Computed values

(001) ullmannite-type NiSbSe surface, 9.0-Å-thick slab; DFT-PBEsol; D(E) averaged from about 0.2 eV below to about 0.2 eV above EF 0.446 states/eV per atom
Zr2P2ClBr, Ge_P center (site 1 of 2) in a sheet, with 12.5% germanium and -2% equibiaxial strain in the sheet plane; DFT-PBEsol; calculated electronic gap between occupied and empty levels 0.000 eV
tetragonal Cu2Zn (#139); PBE+D3; D(E) averaged from about 0.4 eV below to about 0.4 eV above EF 0.280 states/eV per atom
trigonal H2NiO2 (#164); hybrid DFT (HSE06); calculated largest energy gap near the Fermi level 4.774 eV; calculated electronic gap between occupied and empty levels 4.774 eV; maximum local spin moment 1.729 Bohr magnetons; vs measured: band gap = 3.5 eV (powder, UV-Vis diffuse reflectance edge), ordered moment = 2 μB (beta, brucite type, powder, for Ni, neutron diffraction)
monoclinic PbGeF4 (#4); DFT (LDA); average volume per atom 14.1 Å³ per atom
Y4As3F3 (P2/m), O substituting for F (2-fold site), 16.7% O; hybrid DFT (HSE06); calculated largest energy gap near the Fermi level 0.557 eV; calculated electronic gap between occupied and empty levels 0.000 eV
monoclinic CoCu (#12); DFT-PBE; minimum interatomic distance 2.427 Å
(010) orthorhombic Al3P2As surface (#44), 11.8-Å-thick slab; DFT-PBE; average nearest-neighbour interatomic distance 2.375 Å; extent of the slab's atomic coordinates along the surface normal 10.24 Å; minimum interatomic distance 2.341 Å